Calculated properties

| Crystal | Symmetry | System | Functional | Result | experiment |
|---|---|---|---|---|---|
| orthorhombic LaSi3N5 | P212121, No. 19 | - | r²SCAN | phonon mean-free-path at a normalised accumulated thermal conductivity of 0.5 at 300 K (Peierls–Boltzmann equation, r²SCAN) 152.9 nm; direction-averaged phonon thermal conductivity of the isotopically pure crystal at 300 K from the Boltzmann transport equation with r2SCAN 7.87 W/m·K; proportion of heat-carrying phonon scattering due to four-phonon interactions in an r2SCAN BTE calculation at 300 K 4 % | - |
| ThO2 | Fm-3m | - | r2SCAN+rVV10 | highest zone-centre vibrational wavenumber excluding the longitudinal-optical (LO) shift 456 cm-1; absolute Raman efficiency of the dominant line in the 120–400 cm⁻¹ window 0.0 10⁻⁹ per cm and steradian; combined scattering efficiency of all Raman peaks from 120 to 400 cm⁻¹ (longitudinal optical phonons omitted) 0.0 10⁻⁹ per cm and steradian | highest zone-centre phonon = 466 cm⁻¹ (by Raman spectroscopy, on a single crystal) |
| hexagonal Mg3SbN | P63/mmc, No. 194 | - | r2SCAN+rVV10 | max. atomic moment 0.17 Bohr magnetons; μ_0M_s 0.02 T; unsigned degree of spin polarisation at EF 45 %; lowest energy among non-FM spin configurations, referenced to FM 14 meV per magnetic atom | - |
| Li2SnTeO6 | R3 | temperature: 300, carriers: electrons, doping: 19 | r²SCAN | electron deformation potential 6.6 eV; clamped-ion permittivity ε∞ used for AMSET transport calculations 3.9; static relative permittivity supplied to AMSET 13.0; effective PO phonon energy ħω_PO 65 meV; longitudinal (P-wave) modulus fed into AMSET 277 GPa | - |
| orthorhombic SiP2 | Pnnm, No. 58 | - | r²SCAN | calculated density 3.10 g/cm^3; energy above the convex hull of competing phases 46 meV atom⁻¹; atomisation energy per atom 3.92 eV/atom; electronic DOS g(EF) 0.12 per eV per atom | - |
| hexagonal Tl3PO4 | P63, No. 173 | - | r2SCAN+rVV10 | orientation-averaged dn/dp 81.64 10⁻³ per GPa; largest stress-optical coefficient 32.76 per TPa; largest longitudinal-mode acousto-optic figure of merit 255.3 10⁻¹⁵ s³/kg; maximum Brillouin figure of merit n⁷p²/(ρv) 2100.3 10⁻⁹ m² s/kg | - |
| rhombohedral Ac7Na3Cs4O14 | R-3m, No. 166 | - | r²SCAN | formation energy per atom -2.73 eV/atom | - |
| C15 Zn2Zr | Fd-3m, No. 227 | - | PBEsol | volume per atom 16.1 A^3/atom | volume = 16.86 Å³/atom (diffraction) |
| cubic ordered Rb0.25Na0.75MgF3 | Im-3, No. 204 | - | r²SCAN | formation energy per atom -3.51 eV/atom | - |
| orthorhombic Ag3P16I3 | Pmn21, No. 31 | - | HSE06 | calculated energy band gap 1.03 eV | - |
| orthorhombic Na2HPO4 | Pmn21, No. 31 | - | PBEsol | calculated density 2.25 g/cm^3 | Na2HPO4 (nahpolite, P21/m): density = 2.58 g/cm³ |
| Li2Mo3Ir15 | Cmcm | - | PBEsol | net magnetization 0.00 μB per atom | - |
| BaSrCdSb2 | Cmc21 | - | r2SCAN+rVV10 | formation energy per atom -1.08 eV/atom | - |
| tetragonal Al4AuRh | I41/amd, No. 141 | - | r²SCAN | net magnetization 0.00 μB per atom | - |
| hexagonal AuRbC4 | P6/mmm, No. 191 | - | r2SCAN+rVV10 | minimum plasma energy over polarizations 0.45 eV; α_sol (flat surface) 65 %; −ε′/ε″ (1064 nm) 3.85; 1064 nm reflectivity 62 %; visible light transmittance of a film 10 nm thick 66 %; reflectance contrast between polarisations at 1064 nm 81 points | - |
| CsCl-type RbI | Pm-3m | - | r2SCAN+rVV10 | orientation-averaged dn/dp 33.07 10⁻³ per GPa; largest stress-optical coefficient 5.73 per TPa; largest longitudinal-mode acousto-optic figure of merit 20.8 10⁻¹⁵ s³/kg | - |
| rhombohedral SmTlS2 | R-3m, No. 166 | - | r²SCAN | ion-clamped dielectric constant (r²SCAN) 6.68 | - |
| orthorhombic BeYbRb2I6 | Cmc21, No. 36 | - | r²SCAN | calculated density 4.19 g/cm^3; energy above the convex hull of competing phases 47 meV atom⁻¹; atomisation energy per atom 2.88 eV/atom | - |
| orthorhombic YSeCl | Pmmn, No. 59 | - | an optimally tuned hybrid (PBE-based, with a spin-orbit correction) | calculated energy difference ΔEg between the smallest direct and fundamental band gaps using the optimally tuned (OT) hybrid 0.10 eV | - |
| tetragonal WO3 | I4mm, No. 107 | - | r2SCAN+D4 | electron band mass 0.32 mₑ | WO3 (P21/c): electron mass = 0.9 m_e (298 K, approximate value) |
| tetragonal Ti4AlN5 | P4/nmm, No. 129 | - | r²SCAN | formation energy per atom -1.82 eV/atom | - |
| zinc blende LiCl | - | - | r²SCAN | ε∞ 2.41 | LiCl (Fm-3m): electronic permittivity = 2.7 (table mostly at 300 K) |
| tetragonal Ga3SrGe | I4mm, No. 107 | - | PBEsol | volume per atom 21.1 A^3/atom | - |
| triclinic LuLi3K2O4 | P-1, No. 2 | - | r²SCAN | calculated density 4.08 g/cm^3; energy above the convex hull of competing phases 64 meV atom⁻¹; atomisation energy per atom 4.42 eV/atom | - |